Simulation summary

Crystal  Symmetry  System  Method  Result  experiment
SrBe2P2  I4/mmm, tetragonal  -  HSE06  calculated Eg^dir 1.49 eV; calculated Eg (with SOC) 1.29 eV  -
Mg2Ti3O8  P63mc, hexagonal  -  r2SCAN  mass density 3.77 g cm⁻³; energy above the lowest-energy combination of other phases 48 meV atom⁻¹; E_coh 6.30 eV per atom  -
LiLu15Ti7WO40  P1, triclinic  -  r2SCAN  volume per atom 13.9 Å³ per atom  -
CdGeN2  I-42d  -  r²SCAN+rVV10  magnetization M 0.00 μ_B/atom  -
TiAs2O5  Pbcn  -  HSE06  calculated energy gap 2.53 eV  -
Zn4Ta2O9  P-3c1, trigonal  -  r2SCAN  self-trapping energy for holes 0.24 eV; depth of the hole polaron level 0.94 eV  -
EuMg3(BF4)8  P-1  element: Eu  r²SCAN+rVV10  Vzz(Eu) -13.30 10²¹ V/m²; Eu quadrupolar asymmetry parameter ηQ 0.99; quadrupole coupling of ¹⁵¹Eu 290.5 MHz; frequency of ¹⁵¹Eu's highest NQR line 77 MHz  -
Mg2RuCl6  C2/m  -  r2SCAN  ΔEf -1.63 eV per atom  -
Sc2Ni12P7  P-6, hexagonal  -  r2SCAN  volume per atom 11.7 Å³ per atom  volume = 12.20 Å³/atom (295 K, diffraction)
CeTh7O16  C2/m, monoclinic  -  HSE06  calculated energy gap 3.51 eV  -
Pt3Bi4Te2  P31m, trigonal  -  r²SCAN+rVV10  bulk modulus B0 53 GPa  -
CsY2Zr3N6  P-3m1, trigonal  -  r²SCAN+rVV10  percentage of total facet area from the dominant form in the equilibrium morphology 67 %; elongation of the equilibrium crystal shape 1; Wulff shape sphericity Ψ 0.62; 5 nm particle formation energy -1.659 eV per atom  -